Computed values

Fe3Al [Fm-3m], Zn substituting for Al, 1 in 8
functional: DFT (PBEsol)
net spin moment of the cell: 46.89 μB
largest spin moment on one atom: 2.296 μB

Fe [Fm-3m]
functional: PET-OMat-S (machine-learned potential)
volume: 10.3 Å³ per atom
observed: volume 11.58 Å³/atom (diffraction)

CdZn4S4Se [R3m, #160], (11-20) surface, film thickness 5.9 Å
functional: DFT (PBE)
mean distance to the nearest neighbour: 2.340 Å
distance between the film's outermost nuclei: 4.798 Å
shortest distance between two atoms: 2.269 Å

ordered Ta0.5Nb0.5C [P-6m2, #187]
functional: DFT (PBE)
lattice constant a: 3.052 Å
lattice constant c: 5.751 Å

Mg2SSe [R3m]
functional: DFT (PBE)
lattice constant a: 4.128 Å
lattice constant c: 40.53 Å
density: 2.660 g/cm³
mean distance to the nearest neighbour: 2.505 Å
shortest distance between two atoms: 2.464 Å

ordered Al0.25In0.75P [P-43m, #215]
functional: DFT (PBEsol)
bulk modulus: 72 GPa

Mg6SiSn2 [Immm, #71], (001) surface, film thickness 14.0 Å
functional: DFT (PBEsol)
ionization potential: 3.91 eV

zinc-blende cadmium oxide, (110) surface, film thickness 7.1 Å
functional: HSE06 hybrid DFT
ionization potential: 6.57 eV

TiNbAlC [P-3m1, #164]
functional: DFT (PBE)
density of states within about 0.4 eV of the Fermi level: 0.350 states/eV per atom

L12 Pt3Fe [Pm-3m]
functional: r2SCAN meta-GGA
remark: not the ground state
calculated band gap: 0.00 eV

GeSi5C6 [P3m1, #156], phosphorus replacing carbon (site 6 of 6), site fraction 1/24
functional: SevenNet-l3i5 (machine-learned potential)
substitution energy: 0.98 eV

ordered ZnS0.6Se0.4 [R3m, #160], (11-20) surface, film thickness 7.7 Å
functional: DFT (PBEsol)
calculated smallest direct gap: 2.327 eV